DFT results

Compound	Symmetry	Case	Functional	Remark	ΔEf [eV atom⁻¹]	measured
CuZn2InSe4	I-42m	-	LDA	-	-0.55	-
In5AlN6	P3m1	-	RPBE+D3	doubtful: it includes the strain energy of another functional's geometry	-0.03	-
Bi8Te9	R-3m	-	r2SCAN+D3(BJ)	doubtful: it includes the strain energy of another functional's geometry	-0.23	formation enthalpy -286.9 kJ/mol (powder, 298 K, EMF of concentration cells)
ZrSiO4	Pmc2_1	-	r²SCAN	doubtful: it includes the strain energy of another functional's geometry	-3.26	ZrSiO4 (zircon, I41/amd): formation enthalpy -2033.4 kJ/mol, or -3.5125 eV/atom
Ge2ScGaTe5	P3m1	-	revPBE	doubtful: it includes the strain energy of another functional's geometry	-0.39	-
Ag2In2SeTe3	Amm2	-	PET-MAD-S 1.6 (machine-learned potential)	-	-0.35	-
W2MoTi3Si3	I4mm	-	PET-MAD-S 1.6 (machine-learned potential)	-	-0.23	-
SnCd3S4	Cmmm	-	SevenNet-l3i5 (machine-learned potential)	-	-0.47	-
SnSi2CGe2	P3m1	-	PET-MAD-S 1.6 (machine-learned potential)	-	0.24	-
Ta2CoAl	Pmmm	-	PET-OMat-S (machine-learned potential)	-	-0.14	-
MgCdZn2O4	P4mm	-	r2SCAN+rVV10	-	-1.46	-
TiNb2MoN4	P2/m	-	PET-OMat-S (machine-learned potential)	-	-0.96	-
C40 VSi2	-	-	vdW-DF-cx	-	-0.53	formation enthalpy -125.52 kJ/mol, or -0.43364 eV/atom (298 K)
In3PAsSb	Cm	-	PET-OMat-S (machine-learned potential)	-	-0.16	-
CdZnGa4O8	F-43m	-	SCAN	-	-1.94	-
CsRbF2	R-3m	-	GGA-PBE	-	-2.65	-
Ru3CoNi8	Pmmm	-	GGA-PBEsol	-	0.15	-
GaAlO3	R-3c	-	GGA-PBE	-	-2.29	-
MgZn3O4	Pm	-	revTPSS	doubtful: it includes the strain energy of another functional's geometry	-1.69	-
Sc2Ge2Te5	P-3m1	P-3m1 atomic arrangement with 14% mixed pairs	PET-OMAD-S (machine-learned potential)	doubtful: it includes the strain energy of another functional's geometry	-0.69	-
MoReS2Te2	P-6m2	-	GGA-PBEsol	doubtful: it includes the strain energy of another functional's geometry	-0.35	-
Co3NiHf4	Im-3m	-	GGA-PBE	-	-0.38	-
HgBiO2	C2/m	-	PBE+D3(BJ)	-	-0.79	-
GeNb3C3Sn	Pmm2	-	GGA-PBEsol	-	0.45	-